| Compound | Space group | Case | Method | Remark | Mean atomic volume [Å³ per atom] | measured |
|---|---|---|---|---|---|---|
| Fe2CrCSn | #123 | -2% biaxial strain parallel to (001) | rVV10 | doubtful | 11.7 | - |
| HfZr3Pb2As2 | #156 | - | HSEsol | - | 21.9 | - |
| TaTcIrIn | P42/mmc | - | r2SCAN | - | 16.3 | - |
| C24H20Si | #114 | -0.5% biaxial strain parallel to (110) | r²SCAN+D3(BJ) | - | 9.4 | unstrained C24H20Si (P-421c): volume 10.29 Å³/atom (293 K, diffraction) |
| L12 FePt3 | - | -0.8% biaxial strain parallel to (001) | SCAN+rVV10 | not the ground state | 14.0 | unstrained FePt3 (Pm-3m): volume 14.42 Å³/atom (diffraction) |
| RuCu3Al | #107 | - | SevenNet-l3i5 (machine-learned potential) | - | 12.9 | - |
| pentacopper silicide (Cu5Si) | #189 | - | r2SCAN | - | 11.6 | - |
| BaIr2Ga5 | #71 | - | r²SCAN+D3(BJ) | - | 19.9 | - |
| VCr | #74 | - | PET-OMat-S (machine-learned potential) | - | 12.4 | - |
| CaPtPd2 | P4/mmm | - | r2SCAN | - | 17.0 | - |
| TaMoSi2C4 | P3m1 | at 2 GPa | SevenNet-0 (machine-learned potential) | - | 11.9 | - |
| Ba8Cd3Cu3Zn2 | P1 | - | r²SCAN+D3(BJ)-ATM | - | 35.4 | - |
| Mg2ScWO6 | #146 | R3 ordering, 12% unlike pairs | r2SCAN | - | 11.6 | - |
| Y3ScO6 | #148 | +3% uniaxial deformation along [0001] | MACE-MPA-0 (machine-learned potential) | - | 14.6 | - |
| GeBrF3 | #36 | at a pressure of 3 GPa | LDA | - | 15.6 | - |
| Cu3AgAl3 | R3 | - | PET-OMAD-S (machine-learned potential) | - | 13.7 | - |